Formula; Space group; Method; Remark; Result; experimental value
Cs2CaF4; I4/mmm; HSE06 hybrid DFT; -; computed minimum direct band gap 8.47 eV; -
Ba3Ti3O12B2; P-62m, no. 189; HSE06 hybrid DFT; -; computed minimum direct band gap 4.15 eV; -
Ag3ScSb2S6; R-3; HSEsol; -; "computed minimum direct band gap 2.38 eV; density 4.45 g/cm³; decomposition energy ΔEd (compound minus competing phases) 50 meV per atom"; -
Be3Zn2O5; Cmc2_1, no. 36; HSE06 hybrid DFT; -; computed minimum direct band gap 5.40 eV; Be0.6Zn0.4O (alloy, wurtzite, P63mc): band gap 5.01 eV
Pb2TeI2; R-3m, no. 166; HSE06+D3; -; "computed minimum direct band gap 1.91 eV; computed SOC-corrected band gap 0.99 eV; density 7.10 g/cm³; decomposition energy ΔEd (compound minus competing phases) 12 meV per atom"; -
chalcopyrite lithium indium ditelluride; -; HSE06 hybrid DFT; -; "computed minimum direct band gap 2.30 eV; computed SOC-corrected band gap 2.01 eV"; band gap 1.5 eV (tetragonal, direct), band gap 1.46 eV (chalcopyrite)
YInSe3; R3m; HSE06 hybrid DFT; -; "computed minimum direct band gap 1.57 eV; computed SOC-corrected band gap 1.42 eV"; -
Ga3Na3Te2O12; P2, no. 3; HSE06 hybrid DFT; -; computed minimum direct band gap 4.35 eV; -
K3Zn2(OH)2F5; C2; HSE06 hybrid DFT; -; computed minimum direct band gap 5.98 eV; -
kurnakovite (MgB3O3(OH)5·5H2O); -; HSE06 hybrid DFT; -; computed minimum direct band gap 7.24 eV; -
Mg5Rb5CsBr2Cl14; I4mm, no. 107; HSE06 hybrid DFT; -; computed minimum direct band gap 5.75 eV; -
Cu2Mg2Sr2BaAs2P2; P-3, no. 147; HSE06 hybrid DFT; -; "computed minimum direct band gap 1.57 eV; computed SOC-corrected band gap 1.15 eV; density 4.50 g/cm³; decomposition energy ΔEd (compound minus competing phases) 36 meV per atom"; -
spinel trizirconium tetranitride; -; r2SCAN meta-GGA; -; computed minimum direct band gap 1.14 eV; Zr3N4 (cubic (c-Zr3N4), I-43d): band gap 1.6 eV
Sr16Ge3As2Te7; P1; HSE06 hybrid DFT; -; "computed minimum direct band gap 1.60 eV; computed SOC-corrected band gap 1.53 eV"; -
Dy2O2(CN2); P-3m1; r2SCAN meta-GGA; 4f levels left out; computed minimum direct band gap 4.35 eV; -
Lu2Ca2LiNaSi2O8F4; I4_1/acd, no. 142; PBE0; -; "computed minimum direct band gap 7.17 eV; density 4.78 g/cm³; decomposition energy ΔEd (compound minus competing phases) 41 meV per atom"; -
ZnBi4O9; P2/c, no. 13; HSE06 hybrid DFT; -; "computed minimum direct band gap 2.36 eV; computed SOC-corrected band gap 2.35 eV"; -
CuErO2; I4_1/amd, no. 141; HSE06 hybrid DFT; 4f levels left out; computed minimum direct band gap 2.62 eV; -
Al4Ga2Cu2TeS9; P1, no. 1; HSE06 hybrid DFT; -; "computed minimum direct band gap 2.72 eV; computed SOC-corrected band gap 2.71 eV"; -
Ca2(CN2)F2; P-3m1; HSE06 hybrid DFT; -; computed minimum direct band gap 5.44 eV; -
Ag2BaSiS4; I-42m, no. 121; r2SCAN meta-GGA; -; computed minimum direct band gap 1.99 eV; smallest direct gap 2.7 eV (powder, diffuse reflectance)
Rh5In4Li2NaF30; P-3, no. 147; HSE06 hybrid DFT; -; computed minimum direct band gap 3.12 eV; -
Nb2MgPb2O10; P2_1, no. 4; HSE06 hybrid DFT; -; "computed minimum direct band gap 1.77 eV; computed SOC-corrected band gap 1.80 eV"; -
As4S29; P1, no. 1; HSE06 hybrid DFT; -; computed minimum direct band gap 3.08 eV; -